First-principles data

Calculations on the (110) surface of Pd2Au2Ag3 (C2/m) (3.7 Å film) with DFT (PBEsol) (remark: doubtful) yield a DOS within ~0.2 eV of EF of 0.517 states/eV per atom.
With DFT (PBEsol), we obtain for ordered Sc0.4In0.6N (#160) a single-crystal elastic constant C13 of 88.74 GPa, a single-crystal elastic constant C33 of 230.2 GPa, a single-crystal elastic constant C44 of 37.23 GPa, a Poisson's ratio (Hill) of 0.349, a polycrystalline longitudinal sound velocity of 6.026 km s⁻¹ and a vt (polycrystal) of 2.903 km s⁻¹.
Calculations on neutral interstitial F (F_i) in Cd6SSe3Te2 (#8) (24-atom host supercell, chemical potentials taken from the elemental phases) with r²SCAN+D4 (remark: doubtful: it includes the strain energy of another functional's geometry) yield an E_form of -1.97 eV.
Calculations on a (100) slab of NiBaGe (#62) (8.8 Å slab) with DFT-LDA yield a DOS within ~0.2 eV of EF of 0.797 states/eV per atom.
With DFT-LDA, we obtain for a (11-20) slab of NiCo2Ir (#187) (6.5 Å slab) a vacuum work function of 4.61 eV.
Calculations on a (100) slab of Ba3Ge4 (#71) (10.6 Å slab) with PBEsol+D3(BJ) (remark: doubtful: it includes the strain energy of another functional's geometry) yield a γ_surf of 0.78 J m-2.
With DFT (PBEsol), we obtain for a (100) slab of Rh5Ru4 (#139) (8.0 Å slab) a γ_surf of 3.02 J m-2.
With DFT (PBEsol), we obtain for the (001) surface of La4Y4Sc (I4/mmm) (5.1 Å film) a γ_surf of 0.92 J m-2.
Calculations on a neutral Nb vacancy in TaNb2W5 (I4/mmm) (32-atom cell) with r²SCAN+SOC yield a DOS within ~0.4 eV of EF of 0.602 states/eV per atom.
Calculations on a (11-20)-cut slab of BeRb4P2 (thickness ≈ 9 Å, indices referred to the ordered cell, Mg substituted for the outermost Be) with hybrid DFT (HSE06) yield an IP of 2.95 eV.
Calculations on a (110) slab of ZnPt5Co4 (#123) (3.8 Å slab) with DFT (r2SCAN) yield a vacuum work function of 5.09 eV.
Calculations on a (110)-cut slab of Au8Sb (roughly 13 Å in thickness, outermost Au sites occupied by Cu) with hybrid DFT (HSE06) yield a calculated energy gap of 0.00 eV.
Calculations on a neutral Fe monovacancy (V_Fe) in Fe2GdB2 (#139) (25-atom supercell) with DFT (r2SCAN) yield a DOS within ~0.4 eV of EF of 0.620 states/eV per atom, a spin polarisation near the Fermi level of -31.05 %, a net spin magnetisation per cell of 42.99 μB and a max. atomic spin moment ms of 6.830 μB.
With AM05, we obtain for a neutral C monovacancy (V_C) (site 3 of 3) in Sn3Si4C3 (#1) (30-atom host supercell, chemical potentials taken from the elemental phases) (remark: doubtful: it includes the strain energy of another functional's geometry) an E_form of 0.53 eV.
With DFT (PBEsol), we obtain for a (0001) slab of Sn3AgAu3 (#148) (11.5 Å slab) a calculated energy gap of 0.00 eV.
Calculations on AuRa2O3 (#71) with BEEF-vdW yield a DOS within ~0.2 eV of EF of 0.078 states/eV per atom.
With TM, we obtain for a substitutional Ni impurity at the Rh site (Ni_Rh) in RhIr2Mo (#63) (1 out of 8) a DOS within ~0.4 eV of EF of 0.737 states/eV per atom.
Calculations on a substitutional As impurity at the Sn site (As_Sn) in SnMn3 (#194) (1 out of 6) with DFT (r2SCAN) (remark: doubtful: the cells may be in different spin or electronic states, so their differences needn't come from the stated change) yield a DOS within ~0.4 eV of EF of 0.869 states/eV per atom, a spin polarisation near the Fermi level of -6.57 %, a net spin magnetisation per cell of 37.69 μB and a max. atomic spin moment ms of 2.416 μB.
Calculations on the (100) surface of Hf2TiCrN4 (I-4m2) (6.6 Å film) with WC yield a DOS within ~0.2 eV of EF of 0.338 states/eV per atom and a max. atomic spin moment ms of 3.398 μB.
Calculations on Zr3Mn2Au (P4/mmm) with AM05 yield a DOS within ~0.4 eV of EF of 0.937 states/eV per atom.
With DFT (PBEsol), we obtain for a substitutional Zr impurity at the Sr site (Zr_Sr) in CaSrGe (#157) (1 out of 9) a calculated occupied-unoccupied gap of 0.000 eV.
With PET-OMat-S (machine-learned potential), we obtain for Zn substituting for In in InGaSb2 (I-42d) (1 in 8) an energy of substitution of 0.16 eV.
Calculations on a neutral Ta monovacancy (V_Ta) (14-fold site) in Ta3Zr2Si4 (#14) (36-atom supercell) with rev-vdW-DF2 yield a DOS within ~0.4 eV of EF of 0.364 states/eV per atom.
With DFT (r2SCAN), we obtain for a neutral N monovacancy (V_N) (next to 6 Zr) in Ti3Zr4N7 (#2) (28-atom host supercell, chemical potentials taken from the elemental phases) an E_form of 3.61 eV.
Calculations on ordered Zn0.5Cd0.5S0.25Se0.25Te0.5 (#81) with MACE-MPA-0+D3(BJ) (machine-learned potential) yield a formation energy of -0.52 eV atom⁻¹.
With PET-OMAD-S (machine-learned potential), we obtain for a (110) slab of SnRh2 (#62) (10.0 Å slab) a γ_surf of 1.72 J m-2.
With r²SCAN+rVV10, we obtain for a substitutional Zn impurity at the In site (Zn_In) in InAg3Au (#160) (1 out of 7) (remark: doubtful) an energy of substitution of -0.28 eV.
Calculations on the neutral Rb self-interstitial (Rb_i) in RhRb3F6 (#2) (30-atom supercell) with DFT (PBEsol) yield a net spin magnetisation per cell of 1 μB and a max. atomic spin moment ms of 0.701 μB.
With DFT (r2SCAN), we obtain for Mn2WReTa4 (#25) a density of 16.23 g/cm3, an average nearest-neighbor distance ⟨dNN⟩ of 2.660 Å, an a-axis lattice constant of 3.129 Å, a b lattice parameter of 4.444 Å, a lattice parameter c of 8.856 Å and an average distance from W to its 14 nearest neighbors of 2.924 Å.
Calculations on Fe substituting for In in beta-InSe (P63/mmc) (1 in 16) with HSE06+D3(BJ) yield a calculated width of the largest electronic gap close to EF of 0.685 eV, a calculated occupied-unoccupied gap of 0.685 eV, a net spin magnetisation per cell of 5 μB and a max. atomic spin moment ms of 3.758 μB. In the lab, InSe (P63/mmc) shows a band gap of 1.34 eV (as the energy of the lowest free exciton, at 17 K, by optical absorption, on a single crystal).
With vdW-DF-C09, we obtain for AlZn2Ba (#166) a DOS within ~0.4 eV of EF of 0.629 states/eV per atom.
With DFT (PBEsol), we obtain for a substitutional Lu impurity at the Ba site (Lu_Ba) in RuLaBa2O6 (#2) (1 out of 6) (remark: not the ground state) an energy of substitution of -0.50 eV.